{"compound": "Ga8As7P", "space_group": "P3m1", "system": "biaxially strained by -0.8% in the (0001) plane", "method": "HSE06@PBE", "calculated bandgap energy [eV]": 1.4}
{"compound": "CoPd2Si6", "space_group": "Immm", "method": "GGA-PBE", "DOS at EF [states/eV per atom]": 0.187}
{"compound": "Sr2TiNbSe6", "space_group": "P4/mmm", "method": "PW91", "mean atomic volume [Å³ per atom]": 26}
{"compound": "In3GaSb4", "space_group": "R3m", "system": "ε_[0001] = +0.75%, uniaxial", "method": "PET-MAD-S 1.6 (machine-learned potential)", "E(ε) − E(0) [meV/atom]": 0.410, "tension-positive uniaxial stress [GPa]": 0.541}
{"compound": "Sc2O2Se", "space_group": "I4/mmm", "system": "at p = 5 GPa", "method": "HSE", "calculated bandgap energy [eV]": 2.0}
{"compound": "SnGeSi2O8", "space_group": "Immm", "method": "r²SCAN", "mean atomic volume [Å³ per atom]": 9}
{"compound": "rock-salt titanium(III) nitride", "method": "GGA-PBE", "mean atomic volume [Å³ per atom]": 10, "measured": "volume 9.51 Å³/atom (diffraction)"}
{"compound": "ScInGa2O6", "space_group": "Cm", "method": "DFT-LDA", "remark": "doubtful", "directionally averaged hole effective mass (harmonic mean) [m_e]": 0.990}
{"compound": "LiMnSeTe", "space_group": "Cm", "system": "ε_[100] = +3%, uniaxial", "method": "GGA-PBEsol", "remark": "doubtful", "E(ε) − E(0) [meV/atom]": 2.620}
{"compound": "NbBi", "space_group": "I41md", "system": "biaxially strained by -0.8% in the (001) plane", "method": "DFT-LDA", "lowest ω_opt(Γ) (< 0 if imaginary) [cm^-1]": 88.19}
{"compound": "barium triselenide", "space_group": "P-421m", "system": "biaxially strained by +1.5% in the (001) plane", "method": "vdW-DF-cx", "remark": "without LO-TO splitting", "highest optical phonon frequency at Γ [cm^-1]": 222}
{"compound": "GeSi2N4", "space_group": "Pm", "method": "GFN1-xTB (tight binding)", "calculated bandgap energy [eV]": 3.7}
{"compound": "Ga5AlSb6", "space_group": "P3m1", "method": "PET-OMAD-S+D3(BJ) (machine-learned potential)", "mean atomic volume [Å³ per atom]": 28}
{"compound": "ZrTi3O8", "space_group": "P-4m2", "system": "+3% strain along [001], no Poisson relaxation", "method": "GGA-PBE", "E(ε) − E(0) [meV/atom]": 6.596, "tension-positive uniaxial stress [GPa]": 5.765}
{"compound": "In2TlAlSb4", "space_group": "P-4m2", "method": "GGA-PBE", "crystal density [g/cm³]": 5.560, "average nearest-neighbor distance ⟨dNN⟩ [Å]": 2.821, "unit cell dimension a [Å]": 4.636, "unit-cell parameter c [Å]": 13.17, "average Tl-site bond length (4 nearest neighbors) [Å]": 2.907}
{"compound": "γ-HFeO2", "space_group": "Cmcm", "system": "at p = 10 GPa", "method": "r²SCAN", "remark": "not the ground state; doubtful: the cell's symmetry or starting geometry may have kept it from a lower structure", "cell parameter along the b axis [Å]": 11.36, "crystal density [g/cm³]": 4.468, "average nearest-neighbor distance ⟨dNN⟩ [Å]": 1.579, "change in cell volume [%]": -5.763, "measured": "HFeO2 (Cmcm): a = 3.06, b = 12.51, c = 3.87 Å (diffraction, on the paper's own axes); HFeO2 (γ (lepidocrocite), Cmcm) at ambient pressure: density 3.973 g/cm³ (298 K, X-ray density)"}
{"compound": "Pb2SnTiO6", "space_group": "P4/mmm", "method": "GGA-PBEsol", "mean atomic volume [Å³ per atom]": 13}
{"compound": "In3GaSe4", "space_group": "P3m1", "system": "+2% uniaxial strain along [1-100]", "method": "PBEsol+D3(BJ)", "remark": "doubtful: the gap is so narrow that the bands may be crossed or inverted", "calculated minimum direct energy gap [eV]": 0.133}
{"compound": "Al3B5C", "space_group": "Amm2", "system": "biaxially strained by -3% in the (001) plane", "method": "PET-OMAD-S (machine-learned potential)", "E(ε) − E(0) [meV/atom]": 21.68, "average in-plane stress (tensile positive) [GPa]": -14.78}
{"compound": "cubic dipotassium hexafluoromanganate", "system": "lattice parameters set to Rb2MnF6 values", "method": "GGA-PBEsol", "average nearest-neighbor distance ⟨dNN⟩ [Å]": 2.086, "average K-site bond length (12 nearest neighbors) [Å]": 3.007}
{"compound": "B2 CoGa", "space_group": "Pm-3m", "method": "r²SCAN", "remark": "without LO-TO splitting", "highest optical phonon frequency at Γ [cm^-1]": 244}
{"compound": "Hg8SSe3Te4", "space_group": "C2/m", "method": "optB88-vdW", "mean atomic volume [Å³ per atom]": 27}
{"compound": "ZrTaCoSi2", "space_group": "I-4m2", "method": "GGA-PBEsol", "magnetic moment per atom [Bohr magnetons per atom]": 0.3}
{"compound": "perovskite lanthanum titanium trioxide", "space_group": "Pnma", "system": "biaxially strained by -1.5% in the (001) plane", "method": "PET-OMat-S (machine-learned potential)", "mean atomic volume [Å³ per atom]": 12, "measured": "unstrained LaTiO3 (Pnma): volume 12.52 Å³/atom (diffraction)"}